First-principles data

Within r2SCAN, ordered Ge$_{0.25}$Si$_{0.75}$O$_2$ (P3, no. 143) is found to have a theoretical bandgap energy of 5.45 eV.

AlVRe$_2$ (F-43m, no. 216) (uniaxial ε_[001] = +3%, ε$_⊥$ = 0) was studied in PBE, where its theoretical bandgap energy equals 0.00 eV.

Ba$_2$ZrTiO$_6$ (Fm-3m, no. 225) ((001) in-plane biaxial strain of +2%) was studied in PBE, where its theoretical bandgap energy equals 2.28 eV. Experiment gives unstrained Ba2ZrTiO6 (alloy, Pm-3m) a band gap of 3.3 eV (diffuse reflectance).

Within LAK, Zr$_2$TiSiO$_8$ (Cmmm, no. 65) is found to have a theoretical bandgap energy of 2.08 eV.

Within PBE, ScNO4 (I-4) is found to have a theoretical bandgap energy of 2.94 eV.

Within LDA, LaIr$_3$ (R-3m, no. 166) (at a pressure of 16 GPa) is found to have a theoretical bandgap energy of 0.00 eV. In the lab, LaIr3 (R-3m) at ambient pressure shows a band gap of 0 eV (a metal, no gap).

brownmillerite barium indium oxide (uniaxial ε_[100] = +2%, ε$_⊥$ = 0) was studied in PBEsol, where its theoretical bandgap energy equals 0.89 eV. In experiments on Ba2In2O5 (Ima2), the optical gap is 2.94 eV (at an unstated temperature, by diffuse reflectance spectroscopy, on a polycrystal).

Within HSE03, ordered Ge$_{0.5}$Si$_{0.5}$O$_2$ (Cmmm, no. 65) ([100] axis strained uniaxially by +2.4%) is found to have a theoretical bandgap energy of 4.29 eV.

ordered CdSe$_{0.4}$Te$_{0.6}$ (R3m, no. 160) (shear strain of +1.12% between the [1-100] and [11-20] directions) was studied in r2SCAN, where its theoretical bandgap energy equals 0.60 eV. Experiment gives unstrained CdSe0.4Te0.6 (alloy) a band gap of 1.32 eV (minimum of gap versus composition).

InAl$_5$P$_2$As$_4$ (Pmm2, no. 25) was studied in GW (G₀W₀@PBE), where its theoretical bandgap energy equals 1.81 eV.

Within HSE06, KLaZrTiO$_6$ (P2/m, no. 10) (at a pressure of 3 GPa) is found to have a theoretical bandgap energy of 3.61 eV.

Within HSE06@PBE, Mg$_4$Ge$_2$SnSiN$_8$ (P1, no. 1) is found to have a theoretical bandgap energy of 3.68 eV.